DFT results

Crystal  Symmetry  System  Functional  Remark  Result  observed
cubic LaAlO3  -  -  r2SCAN+rVV10  doubtful  reciprocal of the direction-averaged inverse hole effective mass 0.901 m_0  -
face-centered cubic Ti  -  -  DFT-r2SCAN  -  incompressibility 114 GPa  Ti (P63/mmc): bulk modulus = 104 GPa (293 K)
monoclinic Co6PdNi  No. 6  (001) in-plane biaxial strain of -4.5%  LAK  -  magnetic moment 1.52 μB/atom  -
monoclinic FeCoPtNi  No. 6  under uniaxial strain of -0.75% in the [100] direction  DFT-PBEsol  -  magnetic moment 1.31 μB/atom  unstrained Fe0.25Co0.25Ni0.25Pt0.25 (alloy, Fm-3m): saturation moment per atom = 1.464 μB (magnetization isotherm at 50 K)
GeSiO4  P21  -  GLLB-SC  doubtful  reciprocal of the direction-averaged inverse hole effective mass 4.469 m_0  -
monoclinic Nb2O2F3  No. 15  (001) in-plane biaxial strain of +1%  DFT-PBEsol  -  average volume per atom 12.9 Å3/atom  unstrained Nb2O2F3 (C2/c): volume = 12.79 Å³/atom (296 K, diffraction)
trigonal ordered HfS0.5SeTe0.5  No. 156  -  rSCAN  -  calculated E_gap 0.00 eV  -
YSc2InN4  I-4m2  +2% biaxial strain in the (001) plane  DFT-HSE06  -  calculated lowest direct band-gap energy E_dir 1.873 eV  -
MoSTe  -  sheet, under an in-plane biaxial strain of +2%  DFT-PBE  -  calculated lowest direct band-gap energy E_dir 1.229 eV  -
rhombohedral AgAlS2  No. 160  -  DFT-PBEsol  -  calculated lowest direct band-gap energy E_dir 1.740 eV  AgAlS2 (I-42d): band gap = 3.13 eV (single crystal, room-temperature gap)
rock-salt YSb  -  -  DFT-PBEsol  without LO-TO splitting  highest-frequency Γ mode without LO–TO splitting 169 cm^-1  -
orthorhombic ordered Sn0.25Ge0.5Si0.25O2  No. 47  (001) in-plane biaxial strain of +1.5%  DFT-PBE  without LO-TO splitting  highest-frequency Γ mode without LO–TO splitting 820 cm^-1  -